DFT-PBEsol gives AuAlTe2 (P3m1, no. 156) (-1.2% biaxial strain in the (0001) plane) a strain normal to the (0001) plane of 0.965 %. LDA (VWN) gives MnRhCd2 (Fm-3m, no. 225) (at 3 GPa) a net magnetic moment of 0.9 μB per atom. MACE-MPA-0 (machine-learned potential) gives Ge7S3Se4 (R3m, no. 160) (R3m order with 43% unlike pairs) a volume of 22 Å³ per atom. MACE-MPA-0 (machine-learned potential) predicts that KYHf2S6 (Amm2, no. 38) has a formation energy of -1.5 eV per atom. WC gives VO2(R) (spins ferromagnetic) a net magnetic moment of 0.3 μB per atom. PET-OMAD-S (machine-learned potential) predicts that TaSiC2 (P3m1) has a shear modulus (Hill average) of 80.02 GPa, a Young's modulus (Hill average) of 211.8 GPa, an elastic constant C11 of 346.0 GPa, an elastic constant C12 of 94.10 GPa, an elastic constant C13 of 143.4 GPa and an elastic constant C33 of 353.2 GPa. PBE+D3(BJ) gives LiI (Fm-3m, no. 225) a mean electronic relative permittivity of 4.332, a long-wavelength refractive index (mean over directions) of 2.081 and a birefringence (extraordinary less ordinary index) of 0.000. Measurements on LiI (Fm-3m) find an electronic permittivity of 3.8 and a refractive index of 1.96 (NaCl type, single crystal, at 470 nm). DFT-PBEsol predicts that InNbO4 (Cmmm, no. 65) has a volume of 12 Å³ per atom. Experimentally, InNbO4 (P2/c) has a volume of 11.96 Å³/atom (diffraction).